According to PBE, WFe2B4 (Immm, no. 71) has an average DOS within approximately ±0.2 eV of the Fermi level of 0.491 states/eV per atom, a DOS spin polarization near EF of -55.25 % and a maximum local spin moment of 0.655 μB.
At the PBEsol level, Au4InAg (R3, no. 146) (under biaxial strain of +2% in the (0001) plane, other dimensions fixed) shows an average DOS within approximately ±0.2 eV of the Fermi level of 0.320 states/eV per atom and a mean in-plane stress (negative in compression) of 5.589 GPa.
According to PBEsol, Ti3NbB4 (Pm, no. 6) (under biaxial strain of -3.6% in the (010) plane, other dimensions fixed) has an average DOS within approximately ±0.2 eV of the Fermi level of 0.444 states/eV per atom.
According to r2SCAN, HfMoN2 (P-3m1) has an average DOS within approximately ±0.2 eV of the Fermi level of 0.281 states/eV per atom and a mean carrier speed at the Fermi energy of 4.031 10⁵ m/s.
According to WC, MnFePdNi (Pmmm) has an average DOS within approximately ±0.2 eV of the Fermi level of 1.037 states/eV per atom, a mean carrier speed at the Fermi energy of 2.875 10⁵ m/s, a DOS spin polarization near EF of -55.59 % and a maximum local spin moment of 3.449 μB.
At the LDA level, ThGa2 (P6/mmm, no. 191) (biaxial ε∥ = +0.75%, (0001) plane) shows an average DOS within approximately ±0.2 eV of the Fermi level of 0.224 states/eV per atom, a mean carrier speed at the Fermi energy of 4.426 10⁵ m/s, a strain energy Es of 1.408 meV/atom and a mean in-plane stress (negative in compression) of 1.408 GPa.
At the LAK level, Pt2GeSi (Pmma) shows an average DOS within approximately ±0.2 eV of the Fermi level of 0.161 states/eV per atom.
At the LDA level, PtPd3Ge2Si2 (Pm, no. 6) shows an average DOS within approximately ±0.2 eV of the Fermi level of 0.249 states/eV per atom.
At the MS2 level, TaWMo3As5 (P3m1) (on the lattice of TaWMo3P5) shows an average DOS within approximately ±0.2 eV of the Fermi level of 0.372 states/eV per atom.
According to PBEsol, θ-CuGa2 (P4/mmm) (-2.25% biaxial strain in the (001) plane) has an average DOS within approximately ±0.2 eV of the Fermi level of 0.254 states/eV per atom, a mean carrier speed at the Fermi energy of 11.07 10⁵ m/s and a mean in-plane stress (negative in compression) of -3.843 GPa.
At the PBEsol level, a two-dimensional structure of NbMoS3Se (uniaxially strained by -0.75% along a shortest lattice vector) shows an average DOS within approximately ±0.2 eV of the Fermi level of 0.476 states/eV per atom.
At the PBE level, Ga3AlN3P (P3m1, no. 156) (biaxial ε∥ = +1.5%, (0001) plane) shows an average DOS within approximately ±0.2 eV of the Fermi level of 0.060 states/eV per atom, a strain energy Es of 4.966 meV/atom and a mean in-plane stress (negative in compression) of 3.778 GPa.
According to MS2, Pt has an average DOS within approximately ±0.2 eV of the Fermi level of 1.701 states/eV per atom, a mean carrier speed at the Fermi energy of 4.484 10⁵ m/s, a VRH shear modulus G of 62.37 GPa, a polycrystalline Young's modulus (Hill) of 174.7 GPa, a C11 of 359.9 GPa and a C12 of 259.1 GPa. Measurements on it find a shear modulus of 64.2 GPa (pure, drawn), a Young's modulus of 168 GPa (isotropic), a C11 of 346 GPa (single crystal) and a C12 of 250.7 GPa (single crystal, 300 K).
At the LAK level, In4NPAs2 (R3m, no. 160) shows an average DOS within approximately ±0.2 eV of the Fermi level of 0.069 states/eV per atom.
At the PBE level, ZrIr4Ga (F-43m) shows an average DOS within approximately ±0.2 eV of the Fermi level of 0.976 states/eV per atom.
At the PBE level, RhPd2 (C2/m, no. 12) shows an average DOS within approximately ±0.2 eV of the Fermi level of 2.052 states/eV per atom.
According to PBE+D3(BJ), TiPS3 (R-3, no. 148) (biaxial ε∥ = -1%, (0001) plane) has an average DOS within approximately ±0.2 eV of the Fermi level of 0.465 states/eV per atom, a DOS spin polarization near EF of 6.52 %, a maximum local spin moment of 0.497 μB, a strain energy Es of 1.832 meV/atom and a mean in-plane stress (negative in compression) of -1.528 GPa.
According to r2SCAN, NiGe (Pnma, no. 62) (lattice fixed to that of PdGe) has an average DOS within approximately ±0.2 eV of the Fermi level of 0.371 states/eV per atom.
According to PBEsol, TaW5Mo2 (Pm) (+2% biaxial strain in the (010) plane, other dimensions held) has an average DOS within approximately ±0.2 eV of the Fermi level of 0.442 states/eV per atom and a mean in-plane stress (negative in compression) of 12.26 GPa.
According to PBE, ZrVSi2 (Pmmm, no. 47) (lattice fixed to that of ZrHfSi2) has an average DOS within approximately ±0.2 eV of the Fermi level of 0.812 states/eV per atom, a DOS spin polarization near EF of 14.58 % and a maximum local spin moment of 0.445 μB.
At the PBE level, ordered TiSi0.5Ge0.5 (Pmmm, no. 47) (under biaxial strain of +1% in the (001) plane, other dimensions fixed) shows an average DOS within approximately ±0.2 eV of the Fermi level of 0.619 states/eV per atom, a strain energy Es of 3.043 meV/atom and a mean in-plane stress (negative in compression) of 3.114 GPa.
At the PBE level, SnSi2CGe2 (Imm2, no. 44) (ε_[010] = +1.6%, uniaxial) shows an average DOS within approximately ±0.2 eV of the Fermi level of 0.014 states/eV per atom, a strain energy Es of 2.496 meV/atom and an axial stress under uniaxial loading (tensile positive) of 2.508 GPa.
At the PBE level, CdMg2Sb2 (P-3m1) shows an average DOS within approximately ±0.2 eV of the Fermi level of 0.196 states/eV per atom.
At the PBEsol level, C40 TaSi2 (P6222) shows an average DOS within approximately ±0.2 eV of the Fermi level of 0.366 states/eV per atom, a VRH shear modulus G of 152.2 GPa, a polycrystalline Young's modulus (Hill) of 363.1 GPa, a total-energy difference E − E_P6422 of 0.00 meV/atom, a ν_VRH of 0.193 and an isotropic aggregate VP of 6.603 km s⁻¹. When it is measured, the shear modulus is 151 GPa (295 K, resonant ultrasound spectroscopy), the Young's modulus is 357 GPa and the Poisson's ratio is 0.19 (295 K, resonant ultrasound spectroscopy).